Calculated properties

[r2SCAN] Sc2Pt3Si2 (Pbam), (010) surface, 4.3 Å film: surface formation energy = 1.88 J/m²
[SevenNet-0 (machine-learned potential)] monoclinic AlNbO4 (C2/m), (100) surface, 17.5 Å film: surface formation energy = 1.31 J/m²
[LDA] hexagonal cadmium(II) telluride, (11-20) face, 4.6 Å film (remark: doubtful: it includes the strain energy of another functional's geometry): surface formation energy = 0.28 J/m²
[PBEsol] HfZrN (Cmmm), (100) surface, 15.0 Å film: surface formation energy = 2.33 J/m²
[revPBE+D3(BJ)] monoclinic Te2GeO6 (P2_1/c), (010) face, 13.8 Å film (remark: doubtful: it includes the strain energy of another functional's geometry): surface formation energy = 0.98 J/m²
[PET-OMAD-S (machine-learned potential)] Mg2AsI (R3m), (11-20) surface, 8.8 Å film: surface formation energy = 0.27 J/m²
[r2SCAN] monoclinic SnSi5C2 (Cm), (010) face, 7.1 Å film (remark: doubtful: it includes the strain energy of another functional's geometry): surface formation energy = 1.31 J/m²
[r²SCAN+D3(BJ)] trigonal Sc2VN3 (P-3m1), (10-10) face, 10.7 Å film: surface formation energy = 3.03 J/m²
[MACE-MPA-0 (machine-learned potential)] tetragonal hafnium titanate (HfTiO4) (I4_1md), (110) face, 4.7 Å film: surface formation energy = 0.80 J/m²
[LDA] monoclinic PtNiGe2 (P2_1/m), (010) face, 5.4 Å film: surface formation energy = 1.80 J/m²
[PBEsol] trigonal Mg2CdZn3O6 (P31m), (10-10) face, 14.9 Å film: surface formation energy = 1.17 J/m²
[WC] B2 GaCo, (110) face, 12.2 Å film (remark: doubtful: it includes the strain energy of another functional's geometry): surface formation energy = 1.85 J/m²
[SevenNet-l3i5 (machine-learned potential)] tetragonal copper(II) oxide (CuO) (P4_2/mmc), (101) face, 7.6 Å film: surface formation energy = 0.59 J/m²
[PBE] rhombohedral AlCu (R-3m), (11-20) face, 8.3 Å film: surface formation energy = 1.12 J/m²
[optB88-vdW] Mo (Im-3m), (110) surface, 19.8 Å film (remark: doubtful: it includes the strain energy of another functional's geometry): surface formation energy = 3.08 J/m²; vs observed: Mo (Im-3m): mean surface energy = 3 J/m²
[SevenNet-0 (machine-learned potential)] monoclinic HfTiSi2 (P2_1/m), (010) face, 7.4 Å film: surface formation energy = 1.89 J/m²